First-principles data

lanthanum gold oxide (LaAuO) (P4/nmm) / r2SCAN+rVV10 / magnetization M 0.00 μB per atom
potassium barium rhodium hydride (KBaRhH6) (F-43m) / r2SCAN / volume per atom 14.3 Å3/atom
Sc2Fe3Al intermetallic (P63/mmc), (0001) surface / r2SCAN / work function φ 3.38 eV
D024 HfPd3 (P63/mmc) / r2SCAN / bulk modulus K 196 GPa
α-Sn3Co / r2SCAN+rVV10, for its lowest face / surface energy 0.70 J/m2 / Φ 4.37 eV
Tm2Mg3Ru intermetallic (P4/mmm), neutral thulium monovacancy (V_Tm), Tm-rich / r2SCAN / E_form 3.07 eV
HfP4O12 (Pbcn) / r2SCAN / ρ 3.39 g/cm3 / ΔE vs. competing phases 23 meV per atom / cohesive energy of the solid 5.72 eV/atom
DyRhZn intermetallic (Pnma) / r2SCAN / formation energy -0.79 eV/atom
ordered In0.125Ga0.875As (F-43m) / r2SCAN / bulk modulus K 70 GPa
barium yttrium manganese oxide (Ba5Y8Mn4O21) (I4/m), neutral manganese monovacancy (V_Mn) / r2SCAN+U / ΔM_tot per vacancy 3 μ_B
MnFe (Pmma), (100) surface / r2SCAN / work function φ 4.43 eV
Ca4Rh7Bi6 intermetallic (Im-3m) / r2SCAN / magnetization M 0.00 μB per atom
Ga16Mg7CaTe16Se16 (C2) / HSEsol / volume per atom 28.4 Å3/atom
ytterbium bromide (YbBr2) (Pbca) / DD-RSH-CAM with spin-orbit coupling / calculated band gap 6.37 eV
Cu3AsS4 (Pmn21) / HSE06 / calculated band gap 1.29 eV [experiment: band gap = 1.24 eV]
NiP4O11 (P-1) / r2SCAN+U / G 39 GPa / elastic modulus (E) 88 GPa
BiScTe3 (R3m), (0001) surface / r2SCAN+D4 / surface energy γ 0.20 J/m2
BaTe2O6 (Cmcm) / r2SCAN / ρ 6.14 g/cm3 / ΔE vs. competing phases -24 meV per atom / cohesive energy of the solid 4.31 eV/atom
potassium vanadium oxide (KV4O9) (Pc) / r2SCAN+U / formation energy of a surface O vacancy 3.83 eV
(010) SrGe7N10 surface (Pc), atoms: as cut / HSE06, as a correction to r2SCAN+rVV10 / HSE06 ionization potential 4.79 eV / depth of the HSE06 conduction band minimum below the vacuum level 1.02 eV
Ti15VO24 (P1), neutral O vacancy / r2SCAN / ΔM_tot per vacancy -0.14 μ_B
Tl2CdSnS4 (I-42m) / the study of doping limits (r2SCAN+rVV10, against HSE06's band edges) / E_C − E_F at the n-type doping limit 0.25 eV
AlZnSbTe (P3m1) / the study of doping limits (r2SCAN+rVV10, against HSE06's band edges) / p-type dopability limit above the valence band edge 0.23 eV / E_C − E_F at the n-type doping limit 0.91 eV / lower of the two doping limits, each measured into the gap from its band edge 0.23 eV
Mn3FeSi4 (R3), double counting: fixed, kelvin: 600 / r2SCAN+DMFT at 600 K with a fixed double counting, paramagnetic / DMFT spectral gap in the paramagnetic state 0.0 eV
Cs2SnS3 (C2/m) / PBE0 / formation energy -1.08 eV/atom
La7Ru3 intermetallic (Pnma), (011) surface / r2SCAN+rVV10 / work function φ 2.60 eV
Ni2SbTe (P-6m2) / r2SCAN+rVV10 / surface energy γ of the lowest-energy face in its most stable termination 0.17 J/m2 / Φ (lowest-energy face, lowest-energy termination) 4.72 eV
Hf3GeN (Cmcm), interstitial Cl / r2SCAN (remark: with one N atom pushed out of its site, with the framework broken) / binding energy of an extra chlorine atom to the host lattice -3.07 eV
wurtzite InSb / r2SCAN+rVV10 / G 22 GPa / elastic modulus (E) 57 GPa [experiment: InSb (F-43m): shear modulus = 23 GPa (isotropic average); InSb (zincblende, F-43m): Young's modulus = 61.9 GPa (isotropic polycrystal average)]
Ru3Ir7 intermetallic (C2/m) / RPBE / N adsorption energy (RPBE) -0.46 eV
Tm2Cu2Hg intermetallic (P4/mbm), (310) surface / r2SCAN / work function φ 3.85 eV
MnRe8Ce8Ca7H48 (F-43m) / r2SCAN / magnetization M 0.01 μB per atom